Task: estimate the MS-B86bl result for WPd4 [I4/m].
Answer: calculated band gap 0.00 eV

Task: estimate the HSE06+D3 result for a nanosheet of HBiSe₂O₆ [Cc] (thickness of 3 layers).
Answer: calculated band gap 4.34 eV

Q: What does HSE12 give for a (101̄0) slab of Sc₃RhGa₃Si₂ [P6̄2m] (thickness t = 17.0 Å)?
A: The calculated band gap is 0.00 eV.

Q: What does PBEsol give for the (11-20) surface of NiSiP2 [P3m1] (3.4 Å film)?
A: The calculated band gap is 0.00 eV.

Task: estimate the HSE06 result for hexagonal Mn₃Ge [P6₃/mmc].
Answer: calculated band gap 0.00 eV
Experiment gives Mn3Ge (phase not stated) a band gap of 0 eV (a metal, no gap).

Task: estimate the HISS result for a (001) slab of LiScSi₂O₆ pyroxene [C2/c] (thickness t = 10.1 Å).
Answer: calculated band gap 5.67 eV

Q: What does r²SCAN give for a (110) slab of Mg₃ZnAl [C2/m] (thickness t = 8.4 Å)?
A: The calculated band gap is 0.00 eV.

Task: estimate the HSE06 result for a film with its surfaces parallel to the (001) planes of HfTaSi (thickness ≈ 7 Å, indices referred to the ordered cell, Ti substituted for the outermost Hf).
Answer: calculated band gap 0.00 eV

Task: estimate the r²SCAN result for the (010) surface of K2CuNbSe4 [Fddd] (6.7 Å film).
Answer: calculated band gap 1.83 eV

Task: estimate the r2SCAN-L result for ZrPdIn₂ [P4/mmm].
Answer: calculated band gap 0.00 eV

Q: What does r²SCAN give for a (112̄0) slab of NaFeO₆I [P312] (thickness t = 5.0 Å)?
A: The calculated band gap is 1.32 eV.

Q: What does PBEsol give for AgGaO₂ [I4̄2d]?
A: The calculated band gap is 0.00 eV.
When AgGaO2 (R-3m) is measured, the optical gap is 2.38 eV (optical onset).

Task: estimate the TPSS result for ZrTa₂WC₄ [C2/m].
Answer: calculated band gap 0.00 eV

Task: estimate the HSE06 result for Ni₂PtAuBi₆ [Pm].
Answer: calculated band gap 0.00 eV

Task: estimate the optB88-vdW result for a (010) slab of Mo₂N₃ [Cm] (thickness t = 4.3 Å).
Answer: calculated band gap 0.00 eV

Task: estimate the HSE12 result for the (11-20) surface of Zr2NiAsP [P63/mmc] (5.7 Å film).
Answer: calculated band gap 0.00 eV

Task: estimate the HSE06+D3(BJ) result for a nanosheet of TaS₅ [P2₁/m] (1L nanosheet).
Answer: calculated band gap 0.00 eV

Q: What does HISS+SOC give for a (100) slab of CaLa₂Pt₂ [P4/mbm] (thickness t = 7.9 Å)?
A: The calculated band gap is 0.00 eV.

Q: What does HSE06 give for a film with its surfaces parallel to the (0001) planes of Rh₂Pd₃ (slab thickness ca. 11 Å, Miller indices {111} in the underlying cubic lattice, Co substitution at the outermost Rh positions)?
A: The calculated band gap is 0.00 eV.

Task: estimate the LDA result for a (100) slab of La₃Cu₂Sn₂ [Immm] (thickness t = 8.8 Å).
Answer: calculated band gap 0.00 eV

Task: estimate the rev-vdW-DF2 result for the (11-20) surface of TlCdSbBr6 [P312] (14.3 Å film).
Answer: calculated band gap 2.88 eV

Task: estimate the SG4 result for the (010) surface of YWO4 [C2/c] (16.4 Å film).
Answer: calculated band gap 0.00 eV

Q: What does HSE06 give for Ti4NiGe3 [I4/mcm]?
A: The calculated band gap is 0.00 eV.

Task: estimate the HISS+SOC result for V₄Ni₂Pd [Cmmm].
Answer: calculated band gap 0.00 eV